Simulation summary

According to r2SCAN+rVV10, WMo2Ni2 (space group I4mm) (-2.4% uniaxial strain along [001]) has a D(E) averaged from about 0.2 eV below to about 0.2 eV above E_F of 0.303 states/eV per atom.
At the LDA level, Ba3Co2O6 (space group I4/mmm) shows a D(E) averaged from about 0.4 eV below to about 0.4 eV above E_F of 0.743 states/eV per atom, a spin polarization ratio near the Fermi energy of -51.21 % and a maximum atom-resolved spin moment of 2.106 μ_B.
According to PBEsol, Cs2NaScCl6 double perovskite (+1% biaxial strain in the (001) plane) has an elastic strain energy of 0.824 meV atom⁻¹ and an average of the two in-plane principal stresses (tension taken as positive) of 0.453 GPa.
According to PET-OMAD-S (machine-learned potential), Ge2SiC2 (space group No. 12) has a formation energy per atom of 0.6 eV atom⁻¹.
At the HSE06 level, RhIn2 (space group No. 62) shows an average volume per atom of 20 Å³ per atom.
According to PBEsol, Cs2TiI3Cl3 (space group No. 42) (remark: doubtful) has an electron effective mass of 1.56 m_0.
At the r2SCAN level, NiAuIn (space group Imma) (+1.6% uniaxial strain along [010]) shows a D(E) averaged from about 0.2 eV below to about 0.2 eV above E_F of 0.424 states/eV per atom, an elastic strain energy of 0.951 meV atom⁻¹ and an axial stress under uniaxial loading (tensile positive) of 1.186 GPa.
According to SevenNet-0+D3(BJ) (machine-learned potential), Ca5N2SeS (space group No. 8) has a Hill-averaged shear modulus G_H of 29.91 GPa, a Hill-averaged Young's modulus of 77.04 GPa, a Poisson's ratio (Hill) of 0.288, an isotropic aggregate V_P of 5.786 km s⁻¹, a transverse elastic wave velocity in the polycrystal of 3.159 km s⁻¹ and an elastic-constant Debye temperature T_D of 380.8 K.
At the optB88-vdW level, Ba2IrO4 (space group No. 10) shows a D(E) averaged from about 0.2 eV below to about 0.2 eV above E_F of 0.563 states/eV per atom, a spin polarization ratio near the Fermi energy of -61.50 % and a maximum atom-resolved spin moment of 0.507 μ_B. As measured, Ba2IrO4 (I4/mmm) has an ordered moment of 0.34 μB (for Ir, muon spin rotation).
At the HSE06+D3(BJ) level, VPtS4 (space group No. 8) (spins 120° spiral) shows a net spin moment of 0.0 μ_B/atom.
At the PBEsol+D3(BJ) level, AuInSe2 (space group No. 166) shows a D(E) averaged from about 0.2 eV below to about 0.2 eV above E_F of 0.505 states/eV per atom and an average Fermi velocity of 6.426 10⁵ m/s.
At the HSE06 level, LaYRe2CSi2 (space group Cm) (on the lattice of LaYFe2CSi2) shows a calculated band gap E_g of 0.0 eV.